Crystal; Symmetry; Case; measured; Functional; Remark; Result
sodium magnesium fluoride; Pnma; +3% uniaxial strain along [100]; -; r²SCAN; -; electron effective mass 0.55 m_e
Sc2InAlO6; R3; -; -; SevenNet-0 (machine-learned potential); without LO-TO splitting; highest optical phonon frequency at Γ 633 cm-1
HfSnO4; I41/amd; -; -; HSE03; -; theoretical bandgap 3.9 eV
alpha-GeTe; R3m; +1.6% biaxial strain in the (11-20) plane, other dimensions held; unstrained GeTe (distorted rock salt, R3m): band gap 0.6 eV; revPBE+SOC; -; theoretical bandgap 0.3 eV
GeSSe; -; ultrathin sheet; -; LDA; doubtful; vacuum work function 5.9 eV
Mg3ZnO4; P4/mmm; -4.5% uniaxial strain along [001]; -; LDA; -; ε_s 13
LuNbS4; I-4m2; -; -; MACE-MPA-0 (machine-learned potential); -; ΔE_f -1.2 eV atom⁻¹
Au5Pd3Sn8; P-3m1; on the lattice of Au5Cu3Sn8; -; PBEsol; -; mean density of states in a window of roughly ±0.4 eV centred on E_F 0.405 states/eV per atom
SnTiS4; P3m1; -; -; r2SCAN+D3(BJ); -; electron effective mass 0.89 m_e
MoSSe; Cm; at 2 GPa; -; HSE06@PBE; -; theoretical direct band gap 1.580 eV
La3Al; Pm-3m; on the lattice of La3Sn; -; PBE+D3(BJ); doubtful; average electron speed at the Fermi level 3.054 10⁵ m/s
LuIn2GaO6; R3; -; -; PBE; -; "G_VRH 60.95 GPa; Hill-averaged Young's modulus 161.4 GPa; elastic constant C11 266.4 GPa; elastic constant C12 138.8 GPa; elastic constant C13 95.57 GPa; elastic constant C33 207.1 GPa"
spinel magnesium thioaluminate; -; -; MgAl2S4 (Pnma): volume 19.10 Å³/atom (diffraction); PBEsol; -; mean atomic volume 19 Å^3/atom
Zn8S7Te; P3m1; -1.2% uniaxial strain along [11-20]; -; PBEsol; -; average transverse strain 0.361 %
Ce2HfO6; Immm; -; -; PET-OMat-S (machine-learned potential); -; mean atomic volume 13 Å^3/atom
sobolevskite (PdBi); P63/mmc; on the lattice of PdTe; -; PBE; -; "mean density of states in a window of roughly ±0.2 eV centred on E_F 0.429 states/eV per atom; average electron speed at the Fermi level 8.995 10⁵ m/s"